Calculated properties

| Compound | Space group | Case | Functional | Remark | Result | measured |
|---|---|---|---|---|---|---|
| A15 Nb3Ir | - | - | MS2 | - | calculated band-gap energy 0.00 eV | band gap = 0 eV (a metal, no gap) |
| tetragonal TaWRu3Co3 | #99 | - | TM | - | ΔHf -0.09 eV per atom | - |
| orthorhombic PtZn2Cu | #65 | - | PET-OMat-S (machine-learned potential) | - | ΔHf -0.33 eV per atom | - |
| cubic Ba3SnN | #221 | - | DFT (r2SCAN) | - | cell length a 5.535 Å; calculated density 5.335 g/cm³; mean distance to the closest neighbouring atom 2.997 Å | - |
| trigonal MgYAlPb2 | #156 | - | LDA+U | - | electronic density of states near the Fermi level (within about 0.2 eV) 0.219 states/eV per atom | - |
| Heusler Co2MnGa | Fm-3m | - | DFT (r2SCAN) | - | cell length a 5.677 Å; calculated density 8.803 g/cm³; mean distance to the closest neighbouring atom 2.458 Å | a = 5.77 Å (L21 full Heusler, 300 K, powder XRD) |
| rhombohedral TaMo6 | #166 | (0001) biaxial strain, ε = -2% | DFT-PBEsol | - | lowest optical phonon frequency at Γ (imaginary shown as negative) 156.5 1/cm | - |
| TiMoTaSe6 | P3m1 | - | rVV10 | - | atomic volume 22.1 Å³ per atom | - |
| FeSi-type chromium monogermanide | - | - | HSE12 | - | electronic density of states near the Fermi level (within about 0.2 eV) 0.436 states/eV per atom; spin polarisation of the electronic states near the Fermi level -23.23 %; largest atomic spin magnetic moment 3.758 Bohr magnetons | - |
| cubic zirconium monocarbide | - | - | MS0 | - | atomic volume 13.0 Å³ per atom | volume = 12.98 Å³/atom (298 K, diffraction) |
| orthorhombic ordered Zr0.5Ti1.5N | #38 | - | DFT-PBEsol | - | atomic volume 13.0 Å³ per atom | - |
| tetragonal Ba2RuRhGe2 | #115 | -1% uniaxial strain parallel to [100] | DFT-PBEsol | - | atomic volume 25.5 Å³ per atom | - |
| MgZn2PBr3 | Pm | on the lattice of CdZn2PBr3 | hybrid DFT (HSE06) | - | calculated band-gap energy 2.83 eV | - |
| rhombohedral GeSi8C | #160 | - | HSE12s | - | calculated band-gap energy 0.00 eV | - |
| rhombohedral GaAlAsBi | #160 | - | PET-OMat-S (machine-learned potential) | - | elastic modulus C44 24.34 GPa; Poisson's ratio (Hill) 0.268; polycrystalline longitudinal sound velocity 3.801 km/s; isotropic aggregate VS 2.141 km/s; Debye characteristic temperature from elastic data 232.3 K | - |
| WTiSi4 | P4/nmm | - | DFT-PBEsol | - | lowest optical phonon frequency at Γ (imaginary shown as negative) 100.8 1/cm; ρph(300 K) in the ab plane 26.27 uOhm cm; ρph(300 K) along c 73.26 uOhm cm; λep 0.650; mean free path of electrons at 300 K 9.024 nm | - |
| BeZn3S4 | P-43m | - | r2SCAN+D3(BJ) | - | atomic volume 17.9 Å³ per atom | - |
| orthorhombic TaMo2N3 | #38 | at the lattice parameters of TaNb2N3 | DFT-PBEsol | - | mean distance to the closest neighbouring atom 2.205 Å; average of the 6 shortest interatomic distances from the Mo site 2.220 Å | - |
| orthorhombic ordered GaP0.2As0.8 | #44 | - | DFT-PBEsol | doubtful | direction-averaged optical dielectric constant 13.21; polarization-averaged long-wavelength refractive index 3.635 | - |
| AuAlS2 | I4/mcm | on the lattice of InAlS2 | PET-OMat-S (machine-learned potential) | without LO-TO splitting | maximum zone-center phonon frequency (no LO-TO splitting) 451 1/cm | - |
| orthorhombic PdAg | #51 | - | hybrid DFT (HSE06) | - | calculated band-gap energy 0.00 eV | - |
| orthorhombic ordered Mg0.75Zn0.25O | #47 | -3% uniaxial strain parallel to [010] | DFT-PBEsol | - | atomic volume 9.3 Å³ per atom | - |
| AlB2-type NbB2 | P6/mmm | +2.4% shear strain between [11-20] and [0001] | DFT (r2SCAN) | without LO-TO splitting | maximum zone-center phonon frequency (no LO-TO splitting) 797 1/cm | - |
| Ca4S3Se | P4/mmm | at 0.5 GPa | hybrid DFT (HSE06) | - | calculated minimum direct band gap 3.217 eV | - |